DFT results

At the r²SCAN level, rock-salt ScS (-1.5% uniaxial strain along [001]) shows an electronic density of states near the Fermi level (within about 0.2 eV) of 0.505 states/eV per atom, an avg. Fermi velocity v_F of 7.561 10⁵ m/s, an E_strain of 3.444 meV atom⁻¹ and a uniaxial stress (tension positive) of -4.230 GPa.

At the PBEsol+D3(BJ) level, Rb2NaAlH6 (space group No. 225) (remark: doubtful: it includes the strain energy of another functional's geometry) shows a formation enthalpy of -0.34 eV atom⁻¹.

According to GGA-PBEsol, LaGe (space group No. 62) has an electronic density of states near the Fermi level (within about 0.2 eV) of 0.859 states/eV per atom.

At the PET-MAD-S 1.6 (machine-learned potential) level, Hf4RhPd (space group No. 123) shows a lowest Γ-point phonon frequency excluding acoustic modes (imaginary reported as negative) of 58.51 cm^-1.

At the r²SCAN level, Sc2ZnAl3 (space group No. 166) (+1.5% biaxial strain in the (0001) plane) shows a computed band gap of 0.00 eV.

According to HSE, Y6InBiO2 (space group No. 225) has an incompressibility of 84 GPa.

At the PET-OMat-S (machine-learned potential) level, TiZrCrMo3 (space group No. 160) shows an arithmetic mean of the Voigt and Reuss shear moduli of 52.06 GPa, a polycrystalline Young's modulus (Hill) of 142.8 GPa, an elastic stiffness constant C11 of 272.2 GPa, an elastic stiffness constant C12 of 164.7 GPa, an elastic stiffness constant C13 of 137.9 GPa and an elastic stiffness constant C33 of 249.2 GPa.

At the vdW-DF-C09 level, SrPb2Bi (space group No. 123) (+1.6% biaxial strain in the (110) plane, other dimensions held) (remark: doubtful) shows an electronic density of states near the Fermi level (within about 0.2 eV) of 0.570 states/eV per atom.

According to HSE, Rb2CdF6 (space group No. 225) has a formation enthalpy of -1.79 eV atom⁻¹.

According to GGA-PBEsol, PtCu (space group No. 123) (on the lattice of PtPd) has a bulk resistivity × MFP, basal plane of 6.272 10⁻¹⁶ Ω m² and a c-axis resistivity scaling figure of merit (ρ_0λ) of 11.51 10⁻¹⁶ Ω m².

At the r²SCAN level, Ag3PSe4 (space group P-43m) (remark: without LO-TO splitting) shows a maximum zone-center phonon frequency (no LO-TO splitting) of 364 cm^-1.

According to SCAN+rVV10, LaCo2Ga2B (space group No. 123) (+3.38% shear strain between [100] and [001]) has a net magnetic moment μ of 0.29 μ_B/atom.

According to r²SCAN, Ca2Na2SeTeF2 (space group No. 99) has a mass per unit volume of 3.674 g/cm3, a mean nearest-neighbor separation of 2.631 angstrom, a unit-cell parameter a of 4.182 angstrom, a lattice constant c of 9.579 angstrom and an average distance from the Na site to its 8 nearest neighbors of 2.940 angstrom.

At the r²SCAN level, SrCu2S2 (space group No. 164) shows a computed minimum vertical band gap of 1.351 eV.

According to GGA-PBEsol, RbK4F5 (space group No. 12) has a formation enthalpy of -2.70 eV atom⁻¹.

According to MS2, TaPd2Al (space group No. 123) (remark: doubtful: it includes the strain energy of another functional's geometry) has a formation enthalpy of -0.59 eV atom⁻¹.

At the rVV10+SOC level, VSe2 (space group R-3m) shows an electronic density of states near the Fermi level (within about 0.2 eV) of 0.537 states/eV per atom, a highest spin moment of any atom of 0.809 Bohr magnetons and a largest magnitude of the atomic orbital moment μ_L of 0.014 Bohr magnetons.

At the r²SCAN level, Cu2InAlO4 (space group No. 10) shows a shear sound speed (polycrystalline) of 3.159 km/s and a θ_D^el of 464.1 K.

At the PET-OMAD-S (machine-learned potential) level, Ta2Pd (space group No. 129) shows an arithmetic mean of the Voigt and Reuss shear moduli of 56.80 GPa, a polycrystalline Young's modulus (Hill) of 155.3 GPa, an elastic stiffness constant C11 of 240.2 GPa, an elastic stiffness constant C12 of 198.8 GPa, an elastic stiffness constant C13 of 157.9 GPa and an elastic stiffness constant C33 of 251.9 GPa.

According to PET-MAD-S 1.6 (machine-learned potential), MgCd3TeS3 (space group No. 8) has a volume per atom of 26.9 Å³/atom.

According to WC, Sb3GaP4 (space group No. 156) (remark: doubtful: it includes the strain energy of another functional's geometry) has a formation enthalpy of 0.15 eV atom⁻¹.

According to revTPSS, Ti2CoPtNi2Zn2 (space group No. 21) has an electronic density of states near the Fermi level (within about 0.4 eV) of 0.506 states/eV per atom.

When Mg2SiO4 (forsterite, Pnma) is measured, the band gap is 8.4 eV (single crystal). At the GGA-PBEsol level, Mg2SiO4 (space group No. 164) shows a computed band gap of 4.68 eV.

As measured, HO (P41212) at ambient pressure has a volume of 8.24 Å³/atom (diffraction). According to r²SCAN+D3(BJ), solid hydrogen peroxide (HO) (at 6 GPa) has a volume per atom of 6.4 Å³/atom.

According to r²SCAN+D3(BJ), InSe2 (space group No. 12) has a unit-cell parameter a of 7.284 angstrom, a lattice parameter b of 3.909 angstrom, a lattice constant c of 11.09 angstrom, a mass per unit volume of 5.774 g/cm3, a mean nearest-neighbor separation of 2.554 angstrom and an average bond length from In to its 5 closest atoms of 2.723 angstrom.

At the HSE level, LaScIn2O6 (space group R-3) shows an elastic stiffness constant C33 of 199.8 GPa, an elastic stiffness constant C44 of 45.55 GPa, an isotropic Poisson ratio (VRH) of 0.302, a speed of sound (longitudinal, polycrystalline) of 6.105 km/s, a shear sound speed (polycrystalline) of 3.252 km/s and a θ_D^el of 438.2 K.

At the HSE level, Ba3CaRu2O9 (space group No. 164) shows a computed band gap of 0.00 eV.

At the PET-MAD-S 1.6+D3(BJ) (machine-learned potential) level, Lu3Se2SF3 (space group No. 155) shows an elastic stiffness constant C44 of 48.74 GPa, an isotropic Poisson ratio (VRH) of 0.291, a speed of sound (longitudinal, polycrystalline) of 4.533 km/s, a shear sound speed (polycrystalline) of 2.462 km/s and a θ_D^el of 320.0 K.

At the GGA-PBEsol level, InNiO2 (space group C2/m) shows a net magnetic moment μ of 0.22 μ_B/atom.

According to r²SCAN, CsK3H4S4 (space group No. 160) (remark: doubtful: two programs disagree under PBEsol) has a lattice constant c of 10.04 angstrom.

According to GGA-PBEsol, AlBNP (space group No. 25) (-2% biaxial strain in the (010) plane) has a volume per atom of 10.9 Å³/atom.

At the Stillinger-Weber (force field) level, Zn4CdS2Te3 (space group No. 8) shows a shear sound speed (polycrystalline) of 2.374 km/s and a θ_D^el of 267.6 K.